Compound	Symmetry	Case	Method	Result	experiment
Al2WO6	Pbcn	-	DFT (r2SCAN)	magnetic moment per atom 0.0 μB/atom	-
(301) ScZr2Ga2 surface	P4/mbm	-	DFT (r2SCAN)	γ_surf 1.8 J/m2	-
Co5Ga3	Cmmm	-	DFT (r2SCAN)	magnetic moment per atom 0.8 μB/atom	-
antifluorite magnesium plumbide	-	-	DFT (r2SCAN)	atomic volume 27 Å³/atom	volume = 26.38 Å³/atom (293 K, diffraction)
Ba6ZrO8	Fm-3m	pH: 7	a Pourbaix diagram (r2SCAN, with tabulated energies of ions and oxides)	aqueous decomposition free energy ΔG_pbx at 1.23 V and pH 7 0.93 eV/atom; proportion of atoms other than O and H forming aqueous or gaseous species at 1.23 V and pH 7 86 %; volume of oxygen-bearing solid decomposition products relative to the original volume at 1.23 V and pH 7 0.1	-
ordered Hg0.8Cd0.2Te	P3m1	-	r2SCAN+rVV10	density 7.42 g/cm³; energy above the lowest-energy combination of other phases 8 meV atom⁻¹; crystal binding energy relative to isolated atoms 1.91 eV/atom; electronic DOS g(E_F) 0.00 per eV per atom	-
(111) Co2Te3O8 surface	C2/c	-	r2SCAN+U	H adsorption energy at an anion site 0.71 eV	-
ZrOsAl	Amm2	-	DFT (r2SCAN)	enthalpy of formation -0.6 eV/atom	-
Sc6Ru5Zn	Immm	-	DFT (r2SCAN)	enthalpy of formation -0.6 eV/atom	-
AgIn2SbTe2	Cm	-	r2SCAN+rVV10	density 5.82 g/cm³; energy above the lowest-energy combination of other phases 27 meV atom⁻¹; crystal binding energy relative to isolated atoms 2.98 eV/atom	-
(130) HfTi2P surface	Cmcm	-	RPBE	RPBE-calculated nitrogen adsorption energy ΔE_N* -3.45 eV	-
Y3Pd2Ag3	Cmcm	-	r2SCAN+rVV10	magnetic moment per atom 0.0 μB/atom	-